DFT results

When GeO2 (P42/mnm) is measured, the band gap is 4.68 eV (rutile, 10 K, optical absorption). Within HSE06@PBE, rutile GeO2 is found to have a theoretical smallest direct gap of 3.420 eV. The (010) surface of BeZn2S2Se (space group Imm2) (11.1 Å film) was studied in DFT (PBE), where its theoretical smallest direct gap equals 2.668 eV. Measurements on GaTe0.5Se0.5 (alloy, monoclinic, C2/m) find a band gap of 1.8 eV (nanostructure, photoluminescence). Within HSE06@PBE, a 2D sheet of rhombohedral ordered GaTe0.5Se0.5 (space group R3m, #160) (3 layers) is found to have a theoretical smallest direct gap of 1.302 eV. Within DFT (PBE), a (11-20)-oriented rhombohedral ordered Mg0.8Cd0.2S surface (space group R3m, #160) (8.1 Å film) is found to have a theoretical smallest direct gap of 2.690 eV.